DFT results

Formula, Symmetry, Case, experiment, Functional, Remark, Theoretical least direct gap [eV]
chalcopyrite cadmium germanium arsenide, "I-42d, #122", -, band gap = 0.53 eV, DFT-HSE06, -, 0.44
BaH2, Pnma, -, -, DFT-PBEsol, -, 3.14
rock-salt barium oxide, -, -, "smallest direct gap = 3.98 eV (NaCl type, single crystal, 2 K, direct gap at X point)", HSEsol, -, 3.08
Zn3In2S6, P3m1, -, band gap = 2.8 eV (optical absorption), B3LYP, -, 0.68
CsGeB3O7, "Pna21, #33", -, band gap = 5.76 eV, LAK, -, 5.34
defect chalcopyrite mercury indium selenide, -, -, band gap = 1.45 eV, rVV10, -, 0.29
Ag8SnSe6, "Pmn21, #31", structure from r2SCAN relaxation, band gap = 0.82 eV, HSE06 with spin-orbit coupling, it relaxed far from the starting structure, 0.79
CsLaP4O12, "P21, #4", structure from r2SCAN relaxation, -, G₀W₀@r2SCAN, -, 9.17
tetragonal bismuth oxide bromide, -, -, "smallest direct gap = 3.0 eV (293 K, optical absorption)", HSE06+D3, -, 3.30
Tl2TeBr6, "P4/mnc, #128", structure relaxed with r2SCAN+rVV10, optical gap = 2.06 eV (optical), G₀W₀@HSE06, -, 3.62
high-temperature germanium disulfide, -, structure relaxed with r2SCAN+rVV10, -, HSE06 with spin-orbit coupling, -, 3.47
olivine cadmium orthogermanate, -, structure from r2SCAN relaxation, -, r2SCAN0, -, 3.88
orthorhombic lanthanum scandate, -, -, band gap = 6.0 eV (onset of optical conductivity), r2SCANh, -, 5.51
CdCl2-type cobalt(II) chloride, "R-3m, #166", -, "optical gap = 3.35 eV (single crystal, charge-transfer absorption edge)", DFT-HSE06, -, 4.31
rock-salt barium sulfide, -, structure relaxed with r2SCAN+rVV10, "smallest direct gap = 3.94 eV (NaCl type, single crystal, 2 K, direct gap at X point)", "G₀W₀@r2SCAN, plus r2SCAN's shift by spin-orbit coupling", -, 3.93
orthorhombic LGSe, -, -, "band gap = 3.34 eV (single crystal, 298 K)", DFT-HSE06, -, 3.17